- K2O (Fm-3m): LDA bulk modulus 38 GPa
- PdNi3Si2 (P-3m1), at 3 GPa: GGA-PBEsol volume 11.4 Å³/atom
- B<sub>2</sub>PSb (R3m): r²SCAN energy of formation 0.09 eV/atom
- HfZr<sub>2</sub>Ti<sub>3</sub>N<sub>6</sub> (C2/m), -1.5% biaxial strain in the (001) plane: PET-OMat-S (machine-learned potential) volume 10.7 Å³/atom
- MgCdZn<sub>2</sub>O<sub>4</sub> (P3m1), -1% biaxial strain in the (0001) plane: GGA-PBE strain normal to the (0001) plane 0.842 %
- zinc blende SiGe (F-43m): HSEsol calculated smallest direct gap 2.539 eV
- corundum-type gallium oxide, -2.4% biaxial strain in the (0001) plane: PET-OMat-S (machine-learned potential) volume 9.8 Å³/atom; vs measured: unstrained Ga2O3 (C2/m): volume 10.44 Å³/atom (273 K, diffraction)
- ZnCd<sub>3</sub>S<sub>4</sub> (Pm), P1 order with 42% unlike pairs: GGA-PBEsol volume 23.3 Å³/atom
- Na<sub>2</sub>HgO<sub>2</sub> (I4/mmm): LDA (remark: doubtful) lowest optical phonon at the zone centre (negative if imaginary) 124.7 cm⁻¹
- TiZrO<sub>4</sub> (R-3m): GGA-PBE calculated band gap 1.52 eV; vs measured: TiZrO4 (alloy, Pbcn): band gap 3.65 eV (diffuse reflectance at room temperature)
- Cd4Te3Se (P-43m), +3% biaxial strain in the (111) plane: PBE+D3(BJ) volume 34.6 Å³/atom
- CdZrO<sub>2</sub>Br<sub>2</sub> (P4mm), at 1 GPa: PBE+D3(BJ) volume 18.5 Å³/atom